Computed values

hexagonal AgLiGe (P6₃/mmc)
functional: MACE-MPA-0 (machine-learned potential)
lowest optical phonon at the zone centre (negative if imaginary): 35.08 cm⁻¹

zinc-blende beryllium selenide (F4̄3m), biaxially strained by -2.25% in the (001) plane
functional: PET-MAD-S 1.6 (machine-learned potential)
energy relative to the unstrained cell: 7.853 meV/atom
mean in-plane stress, positive in tension: -3.387 GPa

cubic ordered Sc₀.₂₅Al₀.₇₅N (Pm3̄m)
functional: PET-OMAD-S (machine-learned potential)
transverse speed of sound in a polycrystal: 6.910 km/s
elastic Debye temperature: 1083 K

cuprite (copper(I) oxide), +0.5% strain applied along the [001] axis
functional: rigid-ion Morse (force field)
volume: 13.0 Å³ per atom
lab value: unstrained Cu2O (Pn-3m): volume = 12.97 Å³/atom (diffraction)